First-principles data

Compound  Space group  Case  Functional  Remark  Result  measured
As1 Ca4 O1 P1  I4mm  -  PBEsol  -  volume 21.6 Å³/atom  -
In1 N3 Sc1 Y1  P3m1  ε_biax = -2% in the (0001) plane  LDA  -  volume 12.0 Å³/atom  -
NaGaO2  R-3m  +3% biaxial strain in the (0001) plane, other dimensions held  r²SCAN+rVV10  -  energy relative to the unstrained structure 21.94 meV/atom; mean in-plane stress σ_∥ (positive = tensile) 10.87 GPa  -
As1 Ga2 In2 P2 Sb1  P2  -  PBEsol  without LO-TO splitting  maximum zone-center phonon frequency (no LO-TO splitting) 310 cm^-1  -
Ir5 Pt3  P4/mmm  -  MACE-MPA-0 (machine-learned potential)  -  lowest zone-center optical phonon frequency (negative if imaginary) 49.54 cm^-1  -
La1 O1 Y2 Zr1  P4/mmm  -  SCAN  -  N(E) within ~0.2 eV of E_F 0.987 states/eV per atom  -
Hg4BiSb7  P3m1  -  r2SCAN  -  ρ_calc 8.524 g cm⁻³; mean nearest-neighbour (NN) spacing 3.018 Å; lattice parameter a 8.590 Å; lattice parameter c 5.681 Å; mean interatomic distance between antimony and its 6 nearest neighbouring atoms 3.076 Å; mean interatomic distance between bismuth and its 6 nearest neighbouring atoms 3.141 Å  -
Au1 Ca1 Mn1 Si2  I-4m2  -  HSE03  -  polycrystalline shear wave velocity 2.844 km/s; Debye temperature (elastic) 354.3 K  -
Hf1 Se2 Te2 Ti1  Pm  +1.5% (100) biaxial strain, out-of-plane dimension fixed  LDA  -  N(E) within ~0.2 eV of E_F 0.345 states/eV per atom  -
As6 Ga4 In3 P1  Cm  -  PBEsol  -  lowest zone-center optical phonon frequency (negative if imaginary) 45.67 cm^-1  -
S1 Sc4 Se3 Te2  C2  -  vdW-DF3-opt1  -  hole eff. mass (directional harmonic avg.) 0.234 m0  -
Au1 Cr1 Zr2  Fm-3m  -  r2SCAN  doubtful: a missing or small moment may come from starting with too little spin, or none  volume 18.3 Å³/atom  -
Ag2 Ba1 Sb4  Fddd  -  r2SCAN  doubtful: it relaxed to a cell whose proportions differ from the given one's by over 8%  volume 32.2 Å³/atom  -
As1 In2 P1  I-42d  -  PBEsol  without LO-TO splitting  maximum zone-center phonon frequency (no LO-TO splitting) 316 cm^-1  -
RhCuAl4  P3m1  -  r2SCAN  -  room-temperature resistivity 7.3 micro-ohm cm  -
La2CuGeAl6  P4mm  -  PET-OMat-S (machine-learned potential)  -  volume 20.3 Å³/atom  -
Cl1 Cs1 H1 Rb1  R3m  ε_biax = +0.8% in the (0001) plane  evGW0@r²SCAN  -  computed minimum direct band gap 6.434 eV  -
Ca2 Pb3 Sn1 Te6  C2  -  r2SCAN  doubtful  electron effective mass 0.16 m0  -
cuprite (Cu2O)  -  +1.5% strain applied along the [110] axis  r2SCAN  -  lowest zone-center optical phonon frequency (negative if imaginary) 71.17 cm^-1  -
S1 Se1 Te2 Zn4  Cm  +1.5% strain applied along the [010] axis  PET-OMat-S (machine-learned potential)  -  lowest zone-center optical phonon frequency (negative if imaginary) 43.85 cm^-1  -
Cs3RbNa2As2  P3m1  -  LDA  -  volume 35.2 Å³/atom  -
Mg2 Sn2 Sr1  I4/mmm  +2.4% uniaxial deformation along [110], cell otherwise fixed  HSE06  -  computed band gap 0.00 eV  -
Hg2 Mg1 Pb1 S4  I-42m  -  HSE06  -  enthalpy of formation -0.58 eV per atom  -
BeSe  P42/mnm  -  WC  -  maximum zone-centre phonon frequency ω_max of the modelled cell 564.8 cm^-1  -
Co1 S1  F-43m  -  r²SCAN+rVV10  -  volume 14.8 Å³/atom  Co1 S1 (P63/mmc): volume 12.66 Å³/atom (diffraction)
Ga3B2As4Sb  Cm  -  HSE06  -  volume 19.8 Å³/atom  -
Ba1 Ca1 Se2  P6_3/mmc  fixed BaCaS2 cell  PBEsol  without LO-TO splitting  maximum zone-center phonon frequency (no LO-TO splitting) 271 cm^-1  -
Al1 Ca1 H1 Sn1  P3m1  -  PBEsol  -  enthalpy of formation -0.41 eV per atom  -
Br3 Cs1 Pb1  I4/mcm  ε_biax = -0.8% in the (110) plane  LDA  -  energy relative to the unstrained structure 0.847 meV/atom; mean in-plane stress σ_∥ (positive = tensile) -0.463 GPa  -
Ga2 In2 S1 Se2 Te1  Cm  -  rVV10  -  bulk modulus K 27 GPa  -
In1 Rh2 Zn1  P4/mmm  ε_biax = -2% in the (110) plane  r2SCAN  -  N(E) within ~0.2 eV of E_F 0.301 states/eV per atom; mean Fermi speed 6.531 10⁵ m/s; energy relative to the unstrained structure 13.44 meV/atom; mean in-plane stress σ_∥ (positive = tensile) -7.610 GPa  -
Ag3 Cu1  I4/mmm  -  PBEsol  -  bulk modulus K 128 GPa  -